{"compound": "Ta₂VMn", "space_group": "P2/m, monoclinic", "system": "-1% biaxial strain in the (001) plane", "method": "PBE", "D(E) averaged from about 0.2 eV below to about 0.2 eV above EF [states/eV per atom]": 1.002, "mean Fermi velocity ⟨vF⟩ [10⁵ m/s]": 3.666, "energy relative to the unstrained structure [meV atom⁻¹]": 2.895, "average of the two in-plane principal stresses (tension taken as positive) [GPa]": -2.658}
{"compound": "anatase titanium dioxide", "method": "LDA", "calculated direct band gap [eV]": 2.385, "experiment": "smallest direct gap 3.5 eV (anatase)"}
{"compound": "NaNbO₂", "space_group": "P6₃/mmc, hexagonal", "method": "PET-OMat-S (machine-learned potential)", "elastic stiffness coefficient c44 [GPa]": 44.74}
{"compound": "Zr2TiSiO8", "space_group": "Cmmm", "method": "PBE", "unit-cell edge length a [Å]": 6.559, "b [Å]": 6.651, "c lattice constant [Å]": 6.147, "theoretical density [g/cm3]": 4.785, "⟨dNN⟩ [Å]": 1.904}
{"compound": "Ga4Te2SeS", "space_group": "P3m1", "system": "+2.4% biaxial strain in the (0001) plane", "method": "PBE+D3(BJ)", "volume per atom [Å^3/atom]": 27.2}
{"compound": "Y3ReO8", "space_group": "Cmcm", "method": "PBEsol", "average electron effective mass [m₀]": 1.65}
{"compound": "ordered WS₁.₅Se₀.₅", "space_group": "P3m1, trigonal", "system": "-2.4% biaxial strain in the (0001) plane", "method": "PBE+D3(BJ)", "unit-cell edge length a [Å]": 3.108, "c lattice constant [Å]": 12.39, "theoretical density [g/cm3]": 8.694, "⟨dNN⟩ [Å]": 2.416, "smallest first-neighbour distance of selenium [Å]": 2.516, "distance from selenium to the furthest atom in its first coordination sphere [Å]": 2.516}
{"compound": "tungsten hexachloride", "space_group": "Im3̄m, cubic", "method": "GW (G₀W₀@PBE)", "calculated band gap Eg [eV]": 3.87}
{"compound": "ordered GeS₀.₂₅Se₀.₇₅", "space_group": "Pm, monoclinic", "system": "at 8 GPa", "method": "rev-vdW-DF2", "distance from germanium to the furthest atom in its first coordination sphere [Å]": 2.568, "relative volume variation [%]": -15.15}
{"compound": "Na₄H₃F", "space_group": "Pm3̄m, cubic", "system": "+1% uniaxial strain along [110]", "method": "rev-vdW-DF2", "remark": "doubtful", "directionally averaged hole effective mass (harmonic mean) [m₀]": 1.485}
{"compound": "SRO", "space_group": "Imma, orthorhombic", "method": "LDA", "D(E) averaged from about 0.2 eV below to about 0.2 eV above EF [states/eV per atom]": 0.727, "spin polarization near the Fermi level [%]": -9.87, "highest spin magnetic moment among all atomic sites [μ_B]": 1.009, "experiment": "SrRuO3 (perovskite, Pnma): ordered moment 1.4 μB (for Ru, neutron diffraction)"}
{"compound": "Sc3SnC", "space_group": "Pm-3m", "method": "PET-MAD-S 1.6 (machine-learned potential)", "G_VRH [GPa]": 75.30, "VRH-averaged elastic modulus E [GPa]": 178.7, "elastic stiffness coefficient c11 [GPa]": 208.1, "elastic stiffness coefficient c12 [GPa]": 38.34, "elastic stiffness coefficient c44 [GPa]": 69.50, "VRH Poisson's ratio": 0.186}
{"compound": "SrPbTi₂O₆", "space_group": "P4/mmm, tetragonal", "system": "+0.75% biaxial strain in the (001) plane", "method": "PBEsol", "softest optical mode frequency at q = 0 (negative if unstable) [cm⁻¹]": -156.6}
{"compound": "Hf₂Sn₂Se₃S₅", "space_group": "Cm, monoclinic", "method": "SevenNet-l3i5+D3(BJ) (machine-learned potential)", "volume per atom [Å^3/atom]": 23.4}
{"compound": "HfGe₂SiO₈", "space_group": "Cmm2, orthorhombic", "method": "LDA", "average electron effective mass [m₀]": 0.36}
{"compound": "MnZnS₂", "space_group": "Cm, monoclinic", "system": "+0.75% biaxial strain in the (001) plane", "method": "PET-OMat-S (machine-learned potential)", "volume per atom [Å^3/atom]": 21.4}
{"compound": "ThCr2Si2-type BaNi₂As₂", "system": "at 16 GPa", "method": "PBEsol", "DOS at the Fermi level [states/eV per atom]": 0.518}
{"compound": "GaAl₂Sb₃", "space_group": "P3m1, trigonal", "method": "r²SCAN+D3(BJ)-ATM", "calculated band gap Eg [eV]": 0.93}
{"compound": "β-zirconium monosilicide", "space_group": "Cmcm, orthorhombic", "system": "-2.25% biaxial strain in the (010) plane", "method": "PBE", "volume per atom [Å^3/atom]": 17.1, "experiment": "unstrained ZrSi (Cmcm): volume 17.49 Å³/atom (diffraction)"}
{"compound": "GaBN2", "space_group": "P-4m2", "method": "AM05", "average electron effective mass [m₀]": 0.45}
{"compound": "In4C2Sn", "space_group": "R3m", "method": "vdW-DF-cx", "volume per atom [Å^3/atom]": 21.8}
{"compound": "α-nickel(II) sulfide", "space_group": "P6₃/mmc, hexagonal", "system": "-0.75% uniaxial strain along [1-100]", "method": "PET-OMat-S (machine-learned potential)", "volume per atom [Å^3/atom]": 13.3, "experiment": "unstrained NiS (P63/mmc): volume 13.71 Å³/atom (300 K, diffraction)"}
{"compound": "La₄Zr₃O₁₂", "space_group": "R3̄, rhombohedral", "method": "TPSS", "average electron effective mass [m₀]": 1.58}
{"compound": "HfSSe", "space_group": "R3m, rhombohedral", "system": "+2% uniaxial strain along [1-100], other dimensions held", "method": "LDA", "calculated direct band gap [eV]": 0.219}
{"compound": "tantalum nitride", "space_group": "I4₁md, tetragonal", "method": "PBE", "volume per atom [Å^3/atom]": 10.8, "experiment": "TaN (P6/mmm): volume 11.28 Å³/atom (diffraction)"}
{"compound": "WSiGe", "space_group": "P3₂12, trigonal", "system": "+1.5% uniaxial strain along [0001]", "method": "PBEsol", "energy relative to the unstrained structure [meV atom⁻¹]": 2.891, "σ (uniaxial, tension positive) [GPa]": 4.342}
{"compound": "CdZnTi₂O₆", "space_group": "R3, rhombohedral", "system": "-0.5% biaxial strain in the (0001) plane", "method": "PBEsol", "energy relative to the unstrained structure [meV atom⁻¹]": 0.759, "average of the two in-plane principal stresses (tension taken as positive) [GPa]": -1.902}
{"compound": "ordered Hf₀.₅Zr₀.₅S₂", "system": "two-dimensional crystal, +0.75% biaxial strain in its plane", "method": "HSE06", "calculated band gap Eg [eV]": 2.03}
{"compound": "In₇GaZrSe₇", "space_group": "P3m1, trigonal", "method": "r²SCAN+rVV10", "theoretical density [g/cm3]": 5.524, "⟨dNN⟩ [Å]": 2.628, "unit-cell edge length a [Å]": 3.861, "c lattice constant [Å]": 35.34, "average Zr-site bond length (3 nearest neighbors) [Å]": 2.670}
{"compound": "ScInGaAlS₆", "space_group": "R3, rhombohedral", "system": "-1.5% biaxial strain in the (11-20) plane", "method": "PBE0", "calculated band gap Eg [eV]": 3.22}
{"compound": "Ag₂In", "space_group": "Cm, monoclinic", "system": "-1.2% biaxial strain in the (001) plane", "method": "PBE", "volume per atom [Å^3/atom]": 19.5}
{"compound": "ordered PbS₀.₂₅Se₀.₇₅", "space_group": "I4/mmm, tetragonal", "method": "PBEsol", "energy difference ΔE with respect to the Pmm2 ordered configuration [meV atom⁻¹]": 0.291}